Computed values

compound; symmetry; case; method; remark; result; observed
Hf5 Ir1; C2/m, monoclinic; -; r2SCAN; -; "crystallographic density Dx 14.61 g/cm^3; average distance from each atom to its closest neighbor 2.843 angstrom; cell parameter a 10.82 angstrom; lattice constant b 3.306 angstrom; c 7.347 angstrom; angle β between the conventional lattice vectors a and c 110.3 degrees"; -
Co2 Ni3 Pd2; Imm2, orthorhombic; -; PET-OMat-S (machine-learned potential); -; lowest zone-center optical phonon frequency (negative if imaginary) 73.51 cm⁻¹; -
Cs3SO4H; P-43m; +2% uniaxial strain along [111], other dimensions held; HSE06; -; "average distance from each atom to its closest neighbor 2.163 angstrom; minimum first-shell distance around O 1.477 angstrom; maximum distance from O to its first-shell neighbors 1.477 angstrom"; -
B2 C8 Hg1 N8; P-3m1, trigonal; -; LDA; doubtful: it includes the strain energy of another functional's geometry; E_form 0.43 eV/atom; -
O3-NaScO2; R-3m; -; PBEsol; -; calculated smallest valence-to-conduction band gap at the same k-point 4.674 eV; -
Al1 Cd1 N1 O1; Pmc2_1, orthorhombic; constrained to the ZnAlNO lattice; PBEsol; doubtful; harmonic average of the effective mass of holes over crystal directions 0.829 m_e; -
In3Al3P2As4; P3m1; -; HSE06; doubtful: it includes the strain energy of another functional's geometry; E_form -0.47 eV/atom; -
SiO2 (silicon dioxide); P6_222, hexagonal; ε = +2.4% along [0001], all other strain components zero; MACE-MPA-0 (machine-learned potential); -; "E_strain 5.042 meV/atom; uniaxial stress (tension positive) 4.788 GPa"; -
Cu4 Ni1 Rh5; P3m1, trigonal; -; r2SCAN; -; atomic volume 12.7 Å^3/atom; -
K2NiF4-type Ca2GeO4; I4/mmm; -; MACE-MPA-0 (machine-learned potential); -; atomic volume 12.1 Å^3/atom; Ca2GeO4 (Pnma): volume = 14.46 Å³/atom (295 K, diffraction)
Ag5 Eu4 Sr1; P4/mmm, tetragonal; -; PBEsol; -; E_form -0.28 eV/atom; -
Ca1 Fe1 Ni1 Si2; I-4m2, tetragonal; -3% (001) biaxial strain; WC; -; "density of states within about 0.2 eV of the Fermi energy 0.448 states/eV per atom; E_strain 21.76 meV/atom; average in-plane stress (tensile positive) -7.990 GPa"; -
Co1 Fe14 Ni1; I4/mmm, tetragonal; +1% (001) biaxial strain; PBEsol; -; atomic volume 11.1 Å^3/atom; -
Ag2 Br6 Ir1; Fm-3m, cubic; -; HSE12s; -; density of states within about 0.2 eV of the Fermi energy 0.765 states/eV per atom; -
Fe2 Ge2 Yb1; I4/mmm, tetragonal; FM; PBEsol+SOC; 4f levels left out; calculated bandgap energy 0.00 eV; Fe2 Ge2 Yb1 (I4/mmm): band gap = 0 eV (a metal, no gap)
Al5 Ni3 Pt2; P4/mmm, tetragonal; -; MACE-MPA-0 (machine-learned potential); -; atomic volume 13.0 Å^3/atom; -
Be2 Cd1 Hg1 Se4; I-42m, tetragonal; -; TPSS; -; harmonic average of the effective mass of holes over crystal directions 0.259 m_e; -
Cs2AgSiBr5Cl; I4mm; -; HSE06; doubtful: this method may have relaxed the cell to another structure than the given one; "density of states within about 0.2 eV of the Fermi energy 0.165 states/eV per atom; arithmetic mean of the Voigt and Reuss shear moduli 6.80 GPa; polycrystalline Young's modulus (Hill) 17.60 GPa; elastic tensor component C11 39.87 GPa; elastic tensor component C12 18.19 GPa; elastic tensor component C13 12.63 GPa"; -
ScPt2Ag; P4/mmm; -; PET-MAD-S 1.6 (machine-learned potential); -; "elastic tensor component C44 75.59 GPa; Poisson's ratio (Voigt–Reuss–Hill average) 0.312; aggregate compressional wave velocity VP 4.187 km/s; polycrystalline shear wave velocity 2.190 km/s; θD^el 287.2 K"; -
Co3 Cu2 Ru2; C2/m, monoclinic; constrained to the Co3Ni2Cu2 lattice; HSE03; -; magnetic moment 1.03 μ_B/atom; -
Fe1 Pd1; Pm-3m, cubic; -; MACE-MPA-0 (machine-learned potential); "not the ground state; without LO-TO splitting"; maximum zone-center phonon frequency (no LO-TO splitting) 178 cm⁻¹; -
Cd1 Pt8; I4/mmm, tetragonal; -; PBEsol; -; atomic volume 15.3 Å^3/atom; -
Cd5 Hg1 S3 Te3; Cm, monoclinic; -0.8% (001) biaxial strain; HLE17; doubtful; harmonic average of the effective mass of holes over crystal directions 0.352 m_e; -
Pt3 Se7 Te1 Zr1; P3m1, trigonal; under 1.5 GPa; r2SCAN+D3(BJ); -; density of states within about 0.4 eV of the Fermi energy 0.267 states/eV per atom; -